| Formula | Space group | System | Functional | Remark | Result | experiment |
|---|---|---|---|---|---|---|
| orthorhombic Mn$_2$Pd$_3$In | Cmmm, No. 65 | - | r²SCAN with spin–orbit coupling | - | manganese orbital moment m$_{orb}$ for S ∥ a 0.012 μ_B; m$_{orb}$(Mn) for M ∥ b 0.009 μ_B | - |
| rhombohedral K$_2$CoTe$_3$O$_{12}$ | R$\bar{3}$m, No. 166 | - | DFT-r2SCAN | - | net spin moment 0.00 μ_B/atom | - |
| glassy O$_{63.64}$La$_{18.18}$Hf$_{18.18}$ | - | interstitial chlorine, mean over sites, Fermi level at the valence band's top, against Cl2 molecules | DFT-HSE06 | this method failed its lab check; a learned potential made the glass | formation energy of the defect with charge 0 1.19 eV; formation energy of the defect with charge -1 2.09 eV | - |
| rhombohedral AuHg$_3$Br | R$\bar{3}$m, No. 166 | 197Au nuclear gamma resonance (NGR) spectrum | r²SCAN+rVV10 | - | Au quadrupole splitting 2.40 mm/s; principal EFG component V$_{zz}$ at the Au site 22.7 ×10²¹ V/m²; EFG asymmetry parameter η at the Au site 0.00 | - |
| monoclinic SrBi$_4$Fe$_4$TiO$_{15}$ | Cm, No. 8 | - | DFT-r2SCAN | - | Neel temperature 126 K; lowest magnon velocity 1.9 km/s | - |
| tetragonal VFe$_2$Al$_5$ | I4/mmm, No. 139 | - | r²SCAN with spin–orbit coupling | - | magnetocrystalline anisotropy constant -0.44 MJ/m³; magnetocrystalline anisotropy energy -0.15 meV per magnetic atom | - |
| MnAl6 | Cmcm | - | DFT-r2SCAN | - | paramagnetic Curie–Weiss temperature -586 K | - |
| orthorhombic Ba$_2$Sr$_3$Mg$_2$ | Cmmm, No. 65 | - | DFT-r2SCAN | - | electronic DOS g(E$_F$) 0.69 per eV per atom; band value of the electronic specific heat coefficient 11.41 mJ/(mol K²) | - |
| tetragonal Zr$_4$Fe$_3$Ru | P4/mmm, No. 123 | - | r²SCAN with spin–orbit coupling | - | magnetocrystalline anisotropy constant -0.099 MJ/m³; magnetocrystalline anisotropy energy -0.027 meV per magnetic atom | - |
| trigonal MnPtIrO$_6$ | P$\bar{3}$1c, No. 163 | - | r²SCAN+U | - | Ir quadrupolar coupling constant C$_Q$ (absolute value) 265 MHz; highest nuclear quadrupole resonance frequency of iridium 132 MHz | - |
| 2H-CrSe$_2$ | - | - | r²SCAN with spin–orbit coupling | - | orbital moment μ$_L$ of Cr for spins parallel to the c axis 0.001 μ_B; orbital moment μ$_L$ of Se for spins parallel to the c axis 0.005 μ_B; chromium orbital moment m$_{orb}$ for S ∥ a 0.013 μ_B; selenium orbital moment m$_{orb}$ for S ∥ a 0.005 μ_B | - |
| tetragonal RaFeAsO | P4/nmm, No. 129 | - | DFT-r2SCAN | - | nearest-neighbour bond length d(Fe–As) 2.44 Å; nearest-neighbour bond length d(Ra–O) 2.56 Å | - |
| amorphous Fe70B18Si7P5 | - | - | DFT-r2SCAN | a learned potential made the glass | Young's modulus (Y) 167.442 GPa | - |
| trigonal Bi$_2$Ge$_2$S$_5$ | P$\bar{3}$m1, No. 164 | conduction electrons | r²SCAN with spin–orbit coupling | The undoped crystal's own electrons and holes change the coefficient by 10 μV/K or more up to 10¹⁹ per cm³ at 600 K and up to 10²⁰ at 900 K, and the second set's often at heavier doping and lower temperature too. Those values, of which some even have their sign reversed, hang on the gap, and on giving electrons and holes the same relaxation time. r2SCAN usually makes a gap too narrow. HSE06 gives these bands a gap of 0.62 eV | highest power factor normalised by the relaxation time at 300 K with a Seebeck coefficient of magnitude no less than 100 microvolts per K 2.5 ×10¹⁰ W/(m K² s); highest power factor normalised by the relaxation time at 900 K with a Seebeck coefficient of magnitude no less than 100 microvolts per K 18 ×10¹⁰ W/(m K² s) | - |
| CuIn3Se5 | P1 | - | GW (G₀W₀@r²SCAN) | - | computed E$_{gap}$ 1.22 eV | CuIn3Se5 (phase not stated): band gap 1.21 eV (ordered vacancy compound, depends on preparation) |
| tetragonal ZrO$_2$ | P4$_2$/nmc, No. 137 | substitutional hafnium impurity at the zirconium site, in the growth that favours it most | r²SCAN with HSE06 band edges | further charges may be stable | defect formation enthalpy with the Fermi energy at midgap 0.15 eV | - |
| L10 FePt | P4/mmm, No. 123 | - | PBE0 | - | enthalpy of formation -0.51 eV per atom | formation enthalpy -45.9 kJ/mol |
| K2P3 | Fddd | - | r²SCAN+rVV10 and r²SCAN | - | polaron-renormalized hole effective mass 3.7 mₑ | - |
| SrCuNpS3 | Cmcm | - | DFT-r2SCAN | - | computed E$_{gap}$ 0.29 eV | - |
| MAX-phase Ti$_2$GaN(0001)/HfO$_2$(010) (Pbca) | - | - | r²SCAN+rVV10 with HSE06 band edges | this method failed a lab check: a barrier's change between two metals on one substrate | Φ$_{Bn}$ 1.02 eV; Φ$_{Bp}$ 4.97 eV | - |
| Sr3CaHf4O12 | Pm | F on O's site, site 1b at 0.07 0.5 0.51, in the growth that favours it most | r²SCAN with HSE06 band edges | further charges may be stable | defect formation enthalpy with the Fermi energy at midgap -0.94 eV | - |
| monoclinic Fe$_2$P$_3$S | Pm, No. 6 | - | r²SCAN with spin–orbit coupling | - | magnetocrystalline anisotropy constant 0.038 MJ/m³; magnetocrystalline anisotropy energy 0.0092 meV per magnetic atom | - |
| tetragonal SrGe$_3$ | I4/mmm, No. 139 | - | DFT-r2SCAN | - | fraction of daylight transmitted by a 10-nm-thick film 24 % | - |
| cubic Ba$_4$MnSb$_3$O$_{12}$ | Im$\bar{3}$m, No. 229 | at 600 K | r²SCAN+U | - | phonon frequency at 50% of cumulative κ$_{lat}$ (grain size 100 nm) 69 cm^-1; phonon frequency at 90% of cumulative κ$_{lat}$ (grain size 100 nm) 274 cm^-1 | - |
| hexagonal Ca(OH)Cl | P6$_3$mc, No. 186 | substitutional sulfur impurity at the chlorine site | r²SCAN with HSE06 band edges | further charges may be stable | E(1+/3+) - E$_{VBM}$ 1.17 eV; E$_{CBM}$ - E(1+/3+) 5.72 eV | - |
| rhombohedral La$_2$ZnRhO$_6$ | R$\bar{3}$, No. 148 | - | DFT-r2SCAN | - | T$_{Curie}$ 46 K; magnetic ordering temperature in the mean-field approximation 59 K; paramagnetic Curie–Weiss temperature 59 K; magnon bandwidth W 53 meV; magnon stiffness 147 meV Å²; exchange stiffness parameter 0.48 pJ/m | - |
| orthorhombic Np$_2$Au$_3$Al$_4$Si$_2$ | Cmmm, No. 65 | - | DFT-r2SCAN | - | EFG asymmetry parameter η at the Si site 0.09 | - |
| monoclinic TaSe$_3$ | P2$_1$/m, No. 11 | p-type conduction | HSE06 with spin–orbit coupling | - | Seebeck coefficient S at T = 900 K and doping concentration 1e+18 cm⁻³ 5 uV/K; Seebeck coefficient S at T = 900 K and doping concentration 1e+19 cm⁻³ 8 uV/K | - |
| orthorhombic La$_2$(CN$_2$)NCl | Cmmm, No. 65 | at 600 K | DFT-r2SCAN | - | lattice thermal conductivity along the a axis 1.5 W/mK; phonon thermal conductivity along b 1.8 W/mK; κ$_{ph}$ ∥ c 3.3 W/mK | - |
| monoclinic Li$_2$YNpS$_4$ | P2/m, No. 10 | - | DFT-r2SCAN | - | computed SOC-corrected band gap 0.53 eV | - |
| rhombohedral Ba$_2$MgC$_6$O$_6$N$_6$ | R$\bar{3}$, No. 148 | barium on the magnesium site, in equilibrium with the phases into which the crystal would decompose | r²SCAN with HSE06 band edges | - | formation energy at the VBM for charge state +1 0.05 eV; formation energy at the VBM for charge state 0 0.78 eV | - |
| tetragonal TiMn$_4$Al$_3$ | P4/mmm, No. 123 | - | r²SCAN with spin–orbit coupling | - | magnetocrystalline anisotropy constant 0.093 MJ/m³; magnetocrystalline anisotropy energy 0.017 meV per magnetic atom; magnetocrystalline anisotropy field μ₀H_A 0.21 T; magnetic hardness parameter κ 0.30; upper limit of the energy product 153 kJ/m³ | - |